* SrCd3O4 (Cmmm), (201) surface: r2SCAN ionization potential (IP) 4.5 eV
* Li2Sr2Zn (Immm): r2SCAN+rVV10 formation enthalpy 0.0 eV per atom
* orthorhombic AgCd₂BS₄ (Pmn2₁): a switching path (energies and Berry phases in r2SCAN) ideal polarisation reversal field 37.4 MV/cm
* Ti5O (C2/m): r2SCAN modulus of rigidity (G) 73 GPa, Young's modulus (Y) 188 GPa
* ZnBe2S3 (Fdd2): r2SCAN+rVV10 formation enthalpy -1.1 eV per atom
* HgTe (F-43m): r2SCAN+rVV10 V/N 35 Å³/atom [experiment: volume = 33.85 Å³/atom (diffraction)]
* hexagonal LaZnSn (P6₃/mmc), (10-14)-oriented surface: r2SCAN+rVV10 workfunction 3.8 eV
* Ga5As3Te3 (Pmm2): r2SCAN magnetization M 0.0 μB per atom
* rhombohedral V₃MoO₆ (R3): r2SCAN calculated electronic band gap 0.1 eV
* orthorhombic Nb₄SiC₂ (Cmcm): anisotropic Eliashberg theory in r2SCAN anisotropic Eliashberg Tc with the r2SCAN functional (incl. SOC correction, if any) 0.7 K
* rhombohedral La₆Rh₃Pd (R3), (01-12)-oriented surface: r2SCAN surface energy σ 0.8 J/m^2
* orthorhombic magnesium metaniobate (MgNb₂O₆) (Pnma): HSE06 high-frequency relative permittivity 4.70, min. optical phonon freq. (Γ point) -69 cm^-1, highest zone-centre phonon wavenumber with the longitudinal-optical (LO) correction 937 cm^-1
* orthorhombic Ti₃AlN (Cmcm): r2SCAN r2SCAN λ⟨ω²⟩ with spin-orbit correction where applied 412 meV², logarithmic average phonon frequency ω_log in r2SCAN, including any spin-orbit correction 29.1 meV
* monoclinic Ti₃ON (C2/m), spin-orbit: if heavy: anisotropic Eliashberg theory in r2SCAN anisotropic Eliashberg Tc with the r2SCAN functional (incl. SOC correction, if any) 4.8 K
* orthorhombic BaPtAs₂ (Cmcm): r2SCAN V/N 24 Å³/atom
* monoclinic Pd₆Au₃In (P2₁/m), start: PBEsol: G0W0@PBEsol PBEsol+G0W0 quasiparticle lifetime of electrons 2 eV above the Fermi level 9.0 fs, electron inelastic mean free path at 2 eV (G0W0 on top of PBEsol) 8.2 nm, G0W0/PBEsol hot-hole lifetime at 2 eV 2.3 fs, hole λ_inel (2 eV, G₀W₀ on PBEsol) 0.4 nm, electron inelastic mean free path at 5 eV (G0W0 on top of PBEsol) 1.85 nm
* tetragonal Zn₂VO₄ (P4₁22): harmonic phonons (r2SCAN, with PBEsol+U's Born charges) softest optical mode frequency at the Γ point (r2SCAN, negative for an unstable mode) 24 cm^-1, r2SCAN frequency of the highest-lying Γ phonon before the LO-TO correction 709 cm^-1, minimum r2SCAN phonon frequency at cell-doubling zone-boundary points (negative if imaginary) 70 cm^-1, r²SCAN minimum phonon frequency (negative if imaginary, otherwise set to 0) 0 cm^-1, highest r2SCAN phonon frequency 711 cm^-1, mean phonon wavenumber at the r²SCAN level 338 cm^-1
* monoclinic Ca₂ScSbO₆ (P2₁/c): Boltzmann equation in r2SCAN ratio of coherence conductivity κc to total lattice thermal conductivity κL at room temperature (BTE with the r2SCAN functional) 7.75 %, r2SCAN anisotropy ratio (max/min) of the lattice thermal conductivity κL at room temperature 1.11, κ_lat along the lowest-conductivity axis (T = 300 K, r²SCAN) 6.68 W/m·K, mean relative phonon linewidth at room temperature (r2SCAN) 1.8 %, Tr(κL)/3 at room temperature from DFT (r2SCAN) and the Boltzmann transport equation 6.93 W/m·K
* orthorhombic Hf₂O (Pnnm), (101)-oriented surface: r2SCAN workfunction 3.5 eV
* trigonal MnPdSeO₆ (P-31c): PBEsol+DMFT at 600 K with no U on the anions DMFT absorption onset (α = 5 μm⁻¹) in the insulating state 1.7 eV, α_DMFT(λ = 633 nm) 20.0 per μm, reflectance at a wavelength of 633 nm from dynamical mean-field theory 33 %, paramagnetic-phase gap from DMFT optics 1.6 eV, DMFT solar absorptance of a 200 nm film 52.3 %
* cubic Hf₃Ni₃Sb₄ (I-43d): r2SCAN, at 300 K with vibrations equilibrium volume at room temperature (r2SCAN + phonons) 18.69 Å³/atom
* orthorhombic Ba₂CdAs₂ (Cmc2₁), (010)-oriented surface: r2SCAN surface energy σ 0.6 J/m^2
* orthorhombic Na₆HgBi₅ (Cmmm), (111)-oriented surface: r2SCAN (remark: perhaps lowered by a distortion) surface energy σ 0.3 J/m^2
* tetragonal MgCd₄Se₅ (I-4): r2SCAN+rVV10 κL along a at room temperature (BTE, r2SCAN) 4.53 W/m·K, b-axis κl at room temperature obtained by solving the BTE with the r²SCAN functional 4.53 W/m·K, κph ∥ c (300 K, BTE, r2SCAN) 3.85 W/m·K, phonon MFP at 50% of cumulative κL at room temperature from the Boltzmann transport equation with r2SCAN 170.4 nm, isotopically pure average lattice thermal conductivity at room temperature (r2SCAN, BTE) 4.35 W/m·K, τ_4ph⁻¹/τ_tot⁻¹ for heat-carrying modes (r2SCAN-BTE, T = 300 K) 21.8 %
* gittinsite (CaZrSi₂O₇): r2SCAN, of the electrons alone, at long wavelengths birefringence 0.047, refractive index (RI) 1.782 [experiment: refractive index = 1.736 (gittinsite, at 589 nm)]
* monoclinic Mo₃Al₈ (C2/m), (112)-oriented surface: r2SCAN surface energy σ 1.9 J/m^2
* CuCdAlS3 (Cm): Boltzmann equation in r2SCAN ratio of coherence conductivity κc to total lattice thermal conductivity κL at room temperature (BTE with the r2SCAN functional) 1.62 %, κL,max/κL,min at room temperature (r2SCAN, BTE) 1.43, κ_lat along the lowest-conductivity axis (T = 300 K, BTE, r²SCAN) 4.84 W/m·K, average phonon linewidth-to-frequency ratio at room temperature from the Boltzmann transport equation with r2SCAN 3.07 %, Tr(κL)/3 at room temperature from DFT (r2SCAN) and the Boltzmann transport equation 5.73 W/m·K
* monoclinic Ce₅Hf₂O₁₂ (C2/m): HSE06 calculated electronic band gap 0.2 eV
* tetragonal CaPt₂Au₄ (I4/mmm): r2SCAN B0 145 GPa
* trigonal Sc₃PtZn₂ (P-3m1), element: Pt: r2SCAN, harmonic softest optical mode frequency at the Γ point (r2SCAN, negative for an unstable mode) 64 cm^-1, r2SCAN frequency of the highest-lying Γ phonon before the LO-TO correction 250 cm^-1, minimum r2SCAN phonon frequency at cell-doubling zone-boundary points (negative if imaginary) 27 cm^-1, r²SCAN minimum phonon frequency (negative if imaginary, otherwise set to 0) 0 cm^-1, highest r2SCAN phonon frequency 272 cm^-1, mean phonon wavenumber at the r²SCAN level 151 cm^-1
* hexagonal Y₂Zn₂Te (P-6m2): G0W0@r2SCAN τe at 2 eV (G₀W₀) 4.3 fs, electron IMFP at 2 eV (G0W0) 1.8 nm, electron IMFP at 5 eV (G0W0) 0.5 nm, G0W0 quasiparticle lifetime of holes 2 eV below the Fermi level 2.5 fs, hole λ_inel (2 eV, G₀W₀) 1.44 nm
* orthorhombic CuInSeS (I2₁2₁2₁), (110)-oriented surface: r2SCAN surface energy σ 0.5 J/m^2